[r²SCAN+U] SrLaCuFeO5 (space group P4mm): net spin moment = 0.0 μB per atom
[DFT (r2SCAN)] SrZn2Sn2 (space group P21/m): net spin moment = 0.0 μB per atom
[DFT (PBE)] ScTiPt2 (space group Fm-3m): net spin moment = 0.0 μB per atom
[hybrid DFT (HSE06)] KMoF4 (space group C2/c): net spin moment = 0.0 μB per atom
[DFT (PBE)] CsAl2I7 (space group I41md): net spin moment = 0.0 μB per atom
[r²SCAN+rVV10] β-KTe (space group P63/mmc): net spin moment = 0.0 μB per atom
[r²SCAN+U] NaFeO2 (space group C2221): net spin moment = 0.0 μB per atom; vs observed: NaFeO2 (R-3m): saturation moment per atom 1.25 μB (in a saturating field, pulsed-field magnetization to 25 T)
[r²SCAN+rVV10] LaSbTe (space group Pnma): net spin moment = 0.0 μB per atom
[DFT (PBE)] SrRu3Rh3As4 (space group P-6m2): net spin moment = 0.0 μB per atom
[DFT (r2SCAN)] KTaSe2 (space group P63/mmc): net spin moment = 0.0 μB per atom
[DFT (r2SCAN)] Nd2InGe2 (space group P4/mbm) (remark: 4f moments left out): net spin moment = 0.0 μB per atom
[r²SCAN+rVV10] Cs2CdFe(CN)6 (space group Fm-3m): net spin moment = 0.0 μB per atom
[DFT (r2SCAN)] In2TiBr6 (space group P4/mnc): net spin moment = 0.0 μB per atom
[DFT (r2SCAN)] Li2PtO2 (space group Immm): net spin moment = 0.0 μB per atom
[DFT (r2SCAN)] LaLuIr4P4 (space group P4/mmm): net spin moment = 0.0 μB per atom
[DFT (PBE)] nickeline (NiAs): net spin moment = 0.0 μB per atom